CaIn2SnO6 (space group R3), -0.75% biaxial strain in the (10-10) plane by HSE06 => calculated direct gap E_g,dir 3.455 eV
Zn4SSe3 (space group Cm, No. 8), biaxial ε_∥ = -1%, (001) plane by HSE06 => calculated direct gap E_g,dir 2.578 eV
Cs2CuAuBr6 (space group I4/mmm, No. 139), cell parameters taken from Cs2CuAuI6 by HSE06 => calculated direct gap E_g,dir 1.845 eV
ScBa2TaO6 (space group Amm2, No. 38) by HSE06 => calculated direct gap E_g,dir 2.997 eV [observed: ScBa2TaO6 (Fm-3m): band gap = 4.66 eV (powder, diffuse reflectance)]